MACE-MPA-0 (machine-learned potential) gives TaWCo$_4$ (F$\bar{4}$3m, No. 216) a lowest optical phonon at the zone centre (negative if imaginary) of 60.02 cm⁻¹. B3LYP gives wurtzite ZnO (P63mc) (-3% biaxial strain in the (0001) plane) a calculated smallest direct gap of 2.865 eV. Experimentally, unstrained ZnO (P63mc) has a band gap of 3.2 eV (300 K). HSE06 predicts that Mg$_3$Se$_2$Te (P3m1, No. 156) (+0.75% (0001) biaxial strain) has a calculated smallest direct gap of 2.590 eV. rigid-ion Morse (force field) predicts that Ba$_2$SrTi$_3$O$_9$ (Cmmm, No. 65) (-0.5% (001) biaxial strain) has an energy relative to the unstrained cell of 0.445 meV/atom and a mean in-plane stress, positive in tension of -1.146 GPa. PBE gives orthorhombic CaCl$_2$ (Pnnm, No. 58) (+2.4% (010) biaxial strain) an energy relative to the unstrained cell of 2.301 meV/atom and a mean in-plane stress, positive in tension of 0.674 GPa. GFN1-xTB (tight binding) gives 2H-SiC (P6$_3$mc, No. 186) (starting prototype: wurtzite) a calculated smallest direct gap of 4.215 eV. Experimentally, SiC (3C, F-43m) has a smallest direct gap of 6.0 eV (298 K). GFN1-xTB (tight binding) predicts that ordered W$_{0.5}$Mo$_{0.5}$Se$_2$ (P$\bar{6}$m2, No. 187) ((0001) plane strained biaxially by +4.5%, remaining dimensions unchanged) (remark: without LO-TO splitting) has a top optical phonon of 284 cm⁻¹. PW91 gives Ru a volume of 14 Å³ per atom. As measured, it has a volume of 13.57 Å³/atom (diffraction).